Simulation summary

Calculations on PbHgSe₂ (space group I4̄2d) with DFT (PBEsol) yield an atomic volume of 33.7 Å3/atom.

Calculations on InAl3NSb3 (space group R3m) with OFR2 yield an atomic volume of 25.4 Å3/atom.

Calculations on SrPd5Ge2 (space group Immm) (at 6 GPa) with DFT (r2SCAN) yield an atomic volume of 17.1 Å3/atom.

Calculations on AgHg₂GaTe₄ (space group I4̄2m) (-0.75% isotropic strain within the (001) plane) with PET-OMat-S (machine-learned potential) yield an atomic volume of 34.1 Å3/atom.

With HSE06+D3, we obtain for 1T-HfS₂ (space group P3̄m1) an atomic volume of 22.7 Å3/atom.

Calculations on Ga₄SeS₃ (space group Cmmm) with PET-OMAD-S (machine-learned potential) yield an atomic volume of 18.2 Å3/atom.

Calculations on SrReTeO6 (space group P312) with DFT (PBEsol) yield an atomic volume of 14.7 Å3/atom.

In experiments on SiBr3 (C2/m), the volume is 33.76 Å³/atom (173 K, diffraction). With rev-vdW-DF2, we obtain for SiBr₃ (space group R3̄) (remark: doubtful: two programs disagree under rev-vdW-DF2) an atomic volume of 32.9 Å3/atom.

Calculations on CaTlO₆I (space group P312) with MACE-MPA-0 (machine-learned potential) yield an atomic volume of 14.7 Å3/atom.

With MACE-MPA-0 (machine-learned potential), we obtain for Hf4AlC3 (space group P63/mmc) an atomic volume of 14.6 Å3/atom.

Calculations on CsLaAs (space group Imm2) with DFT (PBEsol) yield an atomic volume of 34.1 Å3/atom.

With MS-PBEl, we obtain for MgYCu₄ (space group F4̄3m) an atomic volume of 15.4 Å3/atom.

With MACE-MPA-0 (machine-learned potential), we obtain for MnPt₅Sb (space group P4/mmm) an atomic volume of 17.1 Å3/atom.

Calculations on MoRu₆Co (space group Cmm2) (+1.6% uniaxial deformation along [010]) with MACE-MPA-0 (machine-learned potential) yield an atomic volume of 13.9 Å3/atom.

Calculations on Ti2PdAuGa4 (space group Amm2) with DFT (r2SCAN) yield an atomic volume of 16.1 Å3/atom.

With PBEsol+U, we obtain for Be₂Zn₂STe₃ (space group Pmm2) an atomic volume of 22.4 Å3/atom.

With PET-OMAD-S+D3(BJ) (machine-learned potential), we obtain for C2H4FNS (space group P-1) an atomic volume of 10.8 Å3/atom.

Calculations on Y₂Ru₃RhB₄C₂ (space group C222) with DFT (PBEsol) yield an atomic volume of 12.1 Å3/atom.

With DFT (r2SCAN), we obtain for SnBi₄S₇ (space group Cm) (-1.5% uniaxial deformation along [100]) an atomic volume of 26.3 Å3/atom.

Calculations on Ba₂HfTaO₆ (space group P4/mmm) with MACE-MPA-0 (machine-learned potential) yield an atomic volume of 14.5 Å3/atom.

When unstrained NaTiSe4 (P21/c) is measured, the volume is 23.86 Å³/atom (diffraction). With PET-MAD-S 1.6 (machine-learned potential), we obtain for NaTiSe4 (space group P21/c) (+1% biaxial strain in the (010) plane) an atomic volume of 24.9 Å3/atom.

Calculations on Ba₂Ca₂LiZn (space group Amm2) with DFT (PBEsol) yield an atomic volume of 37.9 Å3/atom.

In the lab, ZrO2 (P21/c) shows a volume of 11.88 Å³/atom (diffraction). With DFT (PBEsol), we obtain for ZrO₂ (space group Pnma) an atomic volume of 21.0 Å3/atom.

With DFT (PBEsol), we obtain for MnCuSi2 (space group P21) an atomic volume of 11.5 Å3/atom.